Formula, Symmetry, Case, Method, Remark, Result, observed
TiTa2Ru5Al2, P4/mmm, -, HSE, -, density of states within about 0.2 eV of the Fermi energy 0.154 states/eV per atom, -
VCrB2, Amm2, at 2.5 GPa, GAM, -, density of states within about 0.2 eV of the Fermi energy 0.529 states/eV per atom; Fermi-surface average of vF 3.592 10⁵ m/s, -
KNa2SbS2Se2, #42, -, r²SCAN, -, average nearest-neighbor distance around K (CN = 6) 3.358 Å, -
HgIn2Te3Se, #8, -, r2SCAN+D3(BJ), -, atomic volume 34 Å³ per atom, -
ReCrB2, #38, -, r²SCAN, -, calculated density 11.84 g/cc; average nearest-neighbor distance 2.011 Å; unit-cell parameter a 2.975 Å; length of lattice vector b 2.994 Å; length of lattice vector c 8.187 Å; average distance from the Re site to its 7 nearest neighbors 2.270 Å, -
BTaO4, F-43m, -, GGA-PBEsol, -, atomic volume 18 Å³ per atom, BTaO4 (I41/amd): volume = 8.82 Å³/atom (diffraction)
BaAl2S4, I422, -, r²SCAN, -, average electron effective mass 0.64 mₑ, -
A-type Y2O3, -, -, HSE12, -, calculated VBM–CBM gap 6.2 eV, "Y2O3 (cubic, Ia-3): band gap = 5.6 eV"
AuF2, #64, -2% strain applied along the [001] axis, HSE06+D3(BJ), without LO-TO splitting, top zone-centre optical mode 511 cm-1, -
HIrSSe, #160, -, HSE, -, calculated VBM–CBM gap 2.5 eV, -
Rb2KTlCl4, #10, -, revTPSS, doubtful, harmonic average of the effective mass of holes over crystal directions 1.922 mₑ, -
LaZrN2, R-3m, -, MACE-MPA-0 (machine-learned potential), without LO-TO splitting, top zone-centre optical mode 491 cm-1, -
MgZn4STe4, #82, -, MACE-MPA-0 (machine-learned potential), -, Voigt–Reuss–Hill shear modulus 19.59 GPa; E_Hill 51.42 GPa; second-order elastic constant C11 67.01 GPa; second-order elastic constant C12 32.29 GPa; second-order elastic constant C13 37.73 GPa; second-order elastic constant C33 61.52 GPa, -
SrIn5, P6/mmm, -, r²SCAN, -, min. optical phonon freq. at Γ (imag. as negative) 39.20 cm-1, -
BiGaF6, #148, under biaxial strain of -0.5% in the (11-20) plane, DFT-LDA, -, atomic volume 13 Å³ per atom, -
AgAlSiS4, #82, "(001) in-plane biaxial strain of +1%, no out-of-plane cell relaxation", r2SCAN+D4, -, E_strain 1.224 meV atom⁻¹; average in-plane stress (tensile positive) 0.885 GPa, -
Ga2NP, #156, under biaxial strain of +2.4% in the (10-10) plane, r²SCAN, -, "Drude ħω_p (rms average over x, y and z) 1.705 eV; ⟨ρλ⟩ (orientational average) 93.02 10⁻¹⁶ Ω m²; E_strain 13.35 meV atom⁻¹; average in-plane stress (tensile positive) 5.553 GPa", -
Na2Al2Po3Te, #42, -, r²SCAN, -, atomic volume 31 Å³ per atom, -
Li2GeF6, #162, -, r2SCAN+rVV10, -, heat of formation -3.0 eV/atom, -
Be2Si2P3Sb, #5, -, HSE, -, calculated lowest direct band-gap energy E_dir 1.454 eV; harmonic average of the effective mass of holes over crystal directions 0.302 mₑ, -
CsYSnCl6, #149, -, WC, -, calculated lowest direct band-gap energy E_dir 3.928 eV, -
Cu2ZnI4, #121, -, r2SCAN+D3(BJ), -, min. optical phonon freq. at Γ (imag. as negative) 52.34 cm-1; ε∞ (isotropic average) 5.123; static refractive index n(0) averaged over directions 2.264; optical anisotropy Δn (ne − no) 0.012, -
YScO3, #74, P = 10 GPa, HSE06+BSE, -, RI at 589 nm (incl. excitons) 2.160, -
Sr3SeTe2, P-3m1, -, r²SCAN, -, heat of formation -2.1 eV/atom, -